Computed values

r²SCAN predicts that monoclinic C2Ca (No. 12) has a volume of 16.2 Å³/atom. Measurements on C2Ca (P-1) find a volume of 16.32 Å³/atom (diffraction).
r²SCAN predicts that rhombohedral Mg4S5Sr (No. 166) has a volume of 19.4 Å³/atom.
r2SCAN+rVV10 gives quadruple perovskite Bi2Cl12Cs4Mn a formation energy of -1.86 eV/atom.
r²SCAN predicts that Sr2MgGe2O7 (P-421m) has a net magnetic moment of 0.00 μB/atom.
r²SCAN predicts that tetragonal Ag2AuIn4Pb2 (No. 139) has a density of 9.31 g/cm³, an energy above competing phases of 45 meV/atom and a states at Fermi level of 0.41 per eV per atom.
r²SCAN predicts that NaPt6Zn4In (I4/mmm) has a formation energy of -0.57 eV/atom.
GW (G0W0@HSE06) gives CaAl3GeS5 (P-3m1) (start: HSE06) a calculated band gap of 1.71 eV.
r²SCAN gives 2H-GeSi a net magnetic moment of 0.00 μB/atom.